HgWO4 (Pca21) / HSE06 / calculated minimum direct band gap 3.69 eV
trigonal LiBaMg2MnO4(PO4)2 (P-3) / HSE06 / calculated minimum direct band gap 2.34 eV / calculated band gap with SOC 2.08 eV
cubic silver tungstate (Fd-3m) / PBEsol / calculated minimum direct band gap 1.48 eV; vs expt.: band gap = 3.21 eV (powder, diffuse reflectance)
Ag3Cu3P2S8 (P1) / HSE06 / calculated minimum direct band gap 2.52 eV / calculated band gap with SOC 2.39 eV / mass per unit volume 4.41 g/cm^3 / E_compound − E_competing phases 6 meV atom⁻¹; vs expt.: Ag1.5Cu1.5PS4 (alloy, Pmn21): band gap = 2.37 eV (diffuse reflectance)
orthorhombic lanthanum scandate (Pnma) / PBEsol / calculated minimum direct band gap 3.93 eV; vs expt.: band gap = 6.0 eV (onset of optical conductivity)
Mn2ScSbO6 (P1) / r2SCAN+U / calculated minimum direct band gap 2.29 eV / calculated band gap with SOC 2.28 eV
orthorhombic PaSiSe (Pnma) / r2SCAN / calculated minimum direct band gap 0.19 eV / calculated band gap with SOC 0.11 eV
monoclinic CuInTeS (Cc) / r2SCAN+rVV10 / calculated minimum direct band gap 0.46 eV
orthorhombic CsAg2VSeS3 (Pna21) / r2SCAN+rVV10 / calculated minimum direct band gap 1.19 eV
triclinic Y6SiTe7 (P-1) / HSE06 / calculated minimum direct band gap 1.01 eV
MgV3O8 (P21/c) / r2SCAN+U / calculated minimum direct band gap 1.61 eV
monoclinic KSrSiTe3 (P21/c) / HSE06 / calculated minimum direct band gap 2.82 eV / calculated band gap with SOC 2.60 eV